First-principles data

HSE gives W$_{3}$Se$_{4}$ in P6$_{3}$/m (on the lattice of Nb3Se4) a computed band-gap energy of 0.00 eV.

TPSS predicts that CdNbPt$_{2}$ in P4/mmm has a density of states N(E) averaged over approximately E$_{F}$ ± 0.2 eV of 0.410 states/eV per atom and a ⟨v$_{F}$⟩ of 6.220 10⁵ m/s.

SevenNet-0 (machine-learned potential) predicts that CoAuSn$_{6}$ in R-3 has a frequency of the lowest Γ-point optical mode (negative values denote imaginary frequencies) of 37.40 cm-1.

GGA-PBEsol gives fcc elemental ruthenium (+1% biaxial strain in the (111) plane) a volume per atom of 13.6 Å^3/atom. In the lab, unstrained Ru (P63/mmc) shows a volume of 13.55 Å³/atom (diffraction).

HSE predicts that molybdenum diphosphide in C2/m (+2.4% uniaxial strain along [001]) has a density of states N(E) averaged over approximately E$_{F}$ ± 0.2 eV of 0.126 states/eV per atom, a strain energy of 8.179 meV/atom and a uniaxial tensile stress (negative in compression) of 8.208 GPa.

HSE predicts that SrAu$_{2}$Zn$_{2}$ in P4/nmm (remark: without LO-TO splitting) has a highest-frequency Γ mode without LO–TO splitting of 173 cm-1.

revTPSS predicts that stannite CZSiS in I-42m (+1.6% biaxial strain in the (110) plane) has a computed band-gap energy of 1.26 eV. When unstrained Cu2ZnSiS4 (α, orthorhombic) is measured, the band gap is 3.04 eV.

GGA-PBEsol gives InGaAlTe$_{4}$ in P-4 (P-4 order with 67% unlike pairs) a volume per atom of 33.3 Å^3/atom.

r2SCAN+D3(BJ) gives C6H8I4Hg2N2 in P-1 a heat of formation of -0.23 eV atom⁻¹.

r²SCAN predicts that Cu$_{2}$HgGeSe$_{3}$Te in Cm (+1.2% uniaxial strain along [010]) has a longest Cu–neighbour distance in the first coordination sphere of 2.561 Å and a mean strain normal to the load axis of -0.400 %.

r2SCAN+D3(BJ) predicts that osmium(IV) chloride in Cmmm (-1% biaxial strain in the (001) plane) has a volume per atom of 23.1 Å^3/atom.

LDA gives NaAg$_{3}$HfTe$_{4}$ in P-43m a heat of formation of -0.35 eV atom⁻¹.

HSE03 predicts that barium tetragermanate in P321 (+0.8% biaxial strain in the (11-20) plane) has a computed E$_{g}$^dir of 4.888 eV.

MACE-MPA-0 (machine-learned potential) gives CaInCuS$_{3}$ in Cmcm (remark: without LO-TO splitting) a highest-frequency Γ mode without LO–TO splitting of 283 cm-1.

HSE predicts that PbHg$_{2}$S$_{3}$ in P3m1 (remark: doubtful: two programs disagree under PBEsol) has a volume per atom of 29.0 Å^3/atom.

evGW0@PBEsol gives molybdenum(IV) telluride in P-6m2 (at 2 GPa) (remark: doubtful) a 589 nm refractive index of 4.848. When MoTe2 (2H, P63/mmc) at ambient pressure is measured, the refractive index is 4.84 (at 1550 nm, in the basal plane, spectroscopic ellipsometry).

GGA-PBEsol predicts that GaAl$_{5}$P$_{6}$ in P31m (-0.5% uniaxial strain along [11-20]) has a strain energy of 0.208 meV/atom and a uniaxial tensile stress (negative in compression) of -0.624 GPa.

PET-OMat-S (machine-learned potential) gives TiNb2TaC4 in P2/m a G$_{Hill}$ of 170.4 GPa, an aggregate Young's modulus Y (VRH) of 426.2 GPa, a Poisson's ratio (Voigt–Reuss–Hill average) of 0.251, an aggregate compressional wave velocity V$_{P}$ of 7.691 km s⁻¹, a polycrystalline transverse sound velocity of 4.436 km s⁻¹ and an elastic-constant Debye temperature T$_{D}$ of 657.5 K.

GGA-PBEsol predicts that Ca$_{2}$MnZnO$_{2}$SeS in P3m1 (remark: doubtful: a reported test of magnetic order or of stability may not show what is said of it) has a net magnetization of 0.62 μB per atom.

GGA-PBEsol predicts that Ta$_{2}$MoO$_{8}$ in Cmm2 (+2.4% biaxial strain in the (100) plane, other dimensions held) has a computed E$_{g}$^dir of 1.512 eV.

HSE12 predicts that trichromium dicarbide in Cmcm (-1.2% uniaxial strain along [010]) has a density of states N(E) averaged over approximately E$_{F}$ ± 0.2 eV of 0.342 states/eV per atom, a strain energy of 1.849 meV/atom and a uniaxial tensile stress (negative in compression) of -5.857 GPa.

HSE predicts that NaLi2LaP2 in P-3m1 (remark: doubtful: it includes the strain energy of another functional's geometry) has a heat of formation of -1.05 eV atom⁻¹.

SevenNet-l3i5 (machine-learned potential) gives MgHg$_{4}$Se$_{2}$Te$_{3}$ in I-4m2 an elastic tensor component C$_{44}$ of 16.61 GPa, a Poisson's ratio (Voigt–Reuss–Hill average) of 0.354, an aggregate compressional wave velocity V$_{P}$ of 2.819 km s⁻¹, a polycrystalline transverse sound velocity of 1.339 km s⁻¹ and an elastic-constant Debye temperature T$_{D}$ of 138.4 K.

GGA-PBEsol predicts that Mo$_{2}$NbGe$_{2}$ in P4/mbm has a heat of formation of -0.14 eV atom⁻¹.